Computed values

Compound  Symmetry  Case  experiment  Theory  Mean atomic volume [Å^3/atom]
NiAs-type TiAs  -  (0001) in-plane biaxial strain of +1.6%  -  DFT-LDA  17.0
Ga₅InP₃As₃  Pm, monoclinic  -  -  DFT (PBEsol)  22.1
15R-ZnS  -  -  volume = 19.85 Å³/atom (15-layer polytype, diffraction)  DFT-LDA  18.6
Ta-Ru-Rh-Co compound TaRuRhCo  Pmmm, orthorhombic  5 GPa  -  DFT (PBE)  13.7
zirconium titanium nitride Zr₃TiN₂  Pm, monoclinic  (010) in-plane biaxial strain of +2.4%  -  DFT (PBEsol)  15.3
Pb₂SeTe  P4̄m2, tetragonal  -  -  DFT (PBE)  44.8
CrNbCN  P3m1, trigonal  (112̄0) in-plane biaxial strain of +3%  -  DFT (PBEsol)  9.9
V₂TaC₂Si  P3m1, trigonal  -  -  DFT (PBEsol)  11.2
Co-Pt-Ni compound CoPt₂Ni  Pmmm, orthorhombic  -  -  PET-OMat-S (machine-learned potential)  13.4
Hg₃S₂Se  P3m1, trigonal  -  -  Stillinger-Weber (force field)  26.1
titanium chromium nitride Ti₄CrN₅  R3̄m, rhombohedral  12 GPa  -  DFT (PBE)  9.0
cesium titanium fluoride Cs₃TiF₇  P4/mbm, tetragonal  (001) in-plane biaxial strain of -2.4%  unstrained Cs3TiF7 (P4/mbm): volume = 20.60 Å³/atom (diffraction)  DFT (PBE)  21.1
HfTaGeO6  Imm2  at 15 GPa  -  r2SCAN meta-GGA  9.7
trigonal Te  P3221  -4.5% uniaxial strain along [1-100]  unstrained Te (P3121): volume = 34.00 Å³/atom (diffraction)  r²SCAN+rVV10  33.7
Y2C3  I-43d  +1.5% biaxial strain in the (001) plane  -  DFT (PBEsol)  13.8
fcc Y  -  -  Y (P63/mmc): volume = 33.01 Å³/atom (diffraction)  DFT (PBE)  32.4
tetragonal TiPbO₃  P4mm, tetragonal  -  volume = 12.66 Å³/atom (90 K, diffraction)  MACE-MPA-0+D3(BJ) (machine-learned potential)  13.0
zirconium titanium silicide ZrTiSi₄  C2/m, monoclinic  -  -  DFT (PBEsol)  15.1
GeSi₅C₆  P3m1, trigonal  under uniaxial strain of -3% in the [112̄0] direction  -  DFT (PBEsol)  10.4
AlBN2  R3m  -0.5% uniaxial strain along [0001]  -  DFT (PBEsol)  8.2
V₂Ti₂Si₃Ge  Pmm2, orthorhombic  under uniaxial strain of -3% in the [001] direction  -  DFT (PBEsol)  13.6
Sc₄BN₅  C2/m, monoclinic  -  -  PET-MAD-S 1.6 (machine-learned potential)  10.4
Ti2GeSi3  C2  -  -  DFT (PBEsol)  14.2
CuBiH4  Cmmm  at 2 GPa  -  PBE+D3(BJ)  10.6